Calculated properties

According to r²SCAN, Ag₂MgGeTe₄ in I-42m has a high-frequency dielectric constant ε∞ (r2SCAN) of 10.30.
According to a learned potential, on slabs that it relaxed and DFT didn't, Sr₂CuSn₆ in Amm2 has an average surface energy of the equilibrium crystal shape from slabs relaxed with a machine-learned potential rather than DFT of 0.70 J m-2, an area fraction of the dominant facet family in the Wulff shape (MLIP-relaxed slabs, no DFT relaxation) of 26 %, a flatness of the Wulff construction from slabs optimized with a machine-learned interatomic potential and not with DFT of 1.016, a Wulff shape elongation (MLIP-relaxed slabs, no DFT relaxation) of 1.08 and a sphericity Ψ of the Wulff construction from slabs optimized with a machine-learned interatomic potential and not with DFT of 0.94.
At the r²SCAN level, ZrMn₄Al₈ in I4/mmm shows an atomic volume of 14.9 A^3/atom.
According to HSE, rock-salt PbSe in Fm-3m has a computed bandgap of 0.78 eV. When PbSe (Fm-3m) is measured, the band gap is 0.26 eV (295 K, optical absorption edge).
At the r²SCAN level, Ir16SnSi15 in Cm shows a calculated density of 13.00 g/cm³, an energy relative to the most stable decomposition products of 19 meV/atom, a cohesive energy (E_coh) of 6.54 eV per atom and a total density of states (TDOS) at EF of 0.37 per eV per atom.
At the r2SCAN+rVV10 level, the (211) surface plane of RhSbSe in P2₁3 (remark: may be polar) shows a surface energy of 1.51 J m-2.
At the r²SCAN level, Ba₂₄Bi₁₅NbO₆₄ in R3m shows a magnetic moment of 0.00 μB per atom.
At the r²SCAN level, a neutral Mo-site vacancy in Ba₄Mo₃O₁₀ in I4/mmm shows a change in net spin moment caused by a single vacancy of 3.04 μ_B.